crystal  space group  case  theory  result  measured
LiZnP  #194  -  DFT-r2SCAN  volume 16.6 Å³ per atom  LiZnP (F-43m): volume = 16.08 Å³/atom (diffraction)
CuSiO3  C2/c  -  r²SCAN+U  formation energy -2.11 eV per atom  -
SrGeO$_2$  #63  -  DFT-r2SCAN  magnetic moment 0.00 μB per atom  -
YNiHgZn$_3$  #160  -  DFT-r2SCAN  magnetic moment 0.00 μB per atom  -
MoSiO$_5$  #4  -  r²SCAN+rVV10  volume 12.9 Å³ per atom  -
CuNiF$_7$  #2  -  DFT-r2SCAN  density 3.89 g/cm³; cohesive energy 3.19 eV/atom  -
V5Tc5O24  P1  -  DFT-HSE06  formation energy -1.88 eV per atom  -
Fe$_4$Rh  #87  double counting: fixed, bands: pbesol, kelvin: 600  PBEsol+DMFT at 600 K with a fixed double counting, paramagnetic  paramagnet's gap by DMFT 0.0 eV; paramagnet's largest lasting local moment along one axis by DMFT 2.22 μB; largest instantaneous local moment along one axis by DMFT 2.59 μB  -
MnFe$_2$O$_4$  #74  -  r²SCAN+U  shear modulus 71 GPa; Young's modulus 190 GPa  -
SrReO3  Cmc21  -  DFT-r2SCAN  volume 13.1 Å³ per atom  -
La$_4$O$_5$  #164  -  DFT-r2SCAN  largest atomic moment 0.29 μB; magnetisation 0.02 T; size of the spin polarisation at Fermi level 0.00 %  -
KTlHfTiTe$_4$  #10  (111)-oriented surface  DFT-r2SCAN  surface energy 0.23 J/m²  -